DFT results

crystal & symmetry & case & method & remark & result & expt. \\
\hline
Hf5Ga3 & P63/mcm & no spin & DFT-r2SCAN & - & atomic volume 19.5 Å³ per atom & Hf5Ga3 (P63/mcm): volume = 19.48 Å³/atom (diffraction) \\
orthorhombic PaPt₂Ga & No. 62 & - & DFT-r2SCAN & - & enthalpy of formation -0.95 eV atom⁻¹ & - \\
tetragonal Ta₁₄Re₂PdSe₂ & No. 139 & non-spin-polarized & r²SCAN+rVV10 & - & atomic volume 17.6 Å³ per atom & - \\
triclinic Hf₇O₈N₄ & No. 1 & - & r²SCAN+rVV10 & - & enthalpy of formation -3.14 eV atom⁻¹ & - \\
cubic MnPtBe₂ & No. 225 & - & DFT-r2SCAN & - & maximum magnetic moment on an individual atom 3.49 μ_B; μ_0M_s 0.92 T; magnitude of the spin polarization at the Fermi level 38 %; energy of the lowest non-ferromagnetic order relative to the ferromagnetic state 172.4 meV per magnetic atom & - \\
monoclinic K₂LiVBr₆ & No. 12 & - & r²SCAN+rVV10 & the magnetic order is undecided & maximum magnetic moment on an individual atom 1.81 μ_B; μ_0M_s 0.00 T & - \\
RbLi2CuS2 & I4/mmm & - & DFT-HSE06 & - & calculated band-gap energy 3.82 eV & - \\
tetragonal CrFeB₂ & No. 109 & - & DFT-PBE & - & magnetization M 0.47 μB per atom & - \\
CsBiS2 & C2/c & - & r²SCAN+rVV10 & - & enthalpy of formation -0.87 eV atom⁻¹ & - \\
TlCaI2Br & Cmcm & - & vdW-DF-cx & - & atomic volume 36.0 Å³ per atom & - \\
tetragonal Ba₁₀O & No. 81 & - & DFT-r2SCAN & - & enthalpy of formation -0.50 eV atom⁻¹ & - \\
CrBr2F & Immm & - & r²SCAN+rVV10 & - & magnetization M 0.00 μB per atom & - \\
hexagonal HfInB & No. 187 & - & DFT-r2SCAN & - & B_0 127 GPa & - \\
LiB & Fd-3m & - & DFT-r2SCAN & - & enthalpy of formation 0.18 eV atom⁻¹ & - \\
tetragonal bismuth(III) oxyiodide & No. 129 & - & DFT-HSE06 & - & calculated band-gap energy 2.37 eV & band gap = 1.89 eV (298 K, indirect, optical absorption) \\
orthorhombic Sn₂SbSe₂I₃ & No. 63 & - & r²SCAN+rVV10 & - & calculated band-gap energy 0.71 eV & Sn2SbSe2I3 (phase not stated): band gap = 1.22 eV \\